## calcium pyroantimonate (Ca2Sb2O7) [#74], H_i
derived from HSE06, and from the study of a defect (r2SCAN, against HSE06's band edges, with one trapped carrier's self-interaction removed), and from the study of a defect (r2SCAN, against HSE06's band edges) results
energy of formation of singly positively charged hydrogen with the Fermi energy at the hydrogen donor level: 1.72 eV

## TaHf2LiN4 [#123]
DFT-r2SCAN results
elastic shear modulus: 200 GPa
tensile modulus: 484 GPa

## BGSe (BaGa4Se7) [#31]
r2SCAN+rVV10 results
volume: 25.9 Å³ per atom
experiment: BaGa4Se7 (Pc): volume = 26.01 Å³/atom (93 K, diffraction)

## AlLaGe3O9 [#148]
DFT-r2SCAN results
volume: 11.3 Å³ per atom

## B5AsP4 [C2221]
r2SCAN+rVV10 results
net magnetic moment μ: 0.00 Bohr magnetons per atom

## Ga3MgAs3Te [#160]
DFT-HSE06 results
theoretical direct band gap: 1.13 eV
theoretical band gap including spin-orbit coupling: 0.96 eV

## La4K5HO8 [#2]
DFT-r2SCAN results
theoretical energy band gap: 3.26 eV

## Mg11Y2Si [#129]
DFT-PBEsol results
theoretical energy band gap: 0.00 eV

## CaMgTe2 [Pnma]
r2SCAN+rVV10 results
E_form: -1.44 eV/atom

## Ti2Tl2O5 [#12], (001) facet
r2SCAN+U+rVV10 results
E_vac − E_VBM: 5.43 eV

## Hf6C5 [#12], (131) facet
DFT-r2SCAN results
surface energy per unit area: 2.00 J/m²

## SrLi2O2 [#164]
r2SCAN+U ΔSCF, scaled to measurement results
estimated energy of the first Ce³⁺ 4f–5d absorption band: 2.73 eV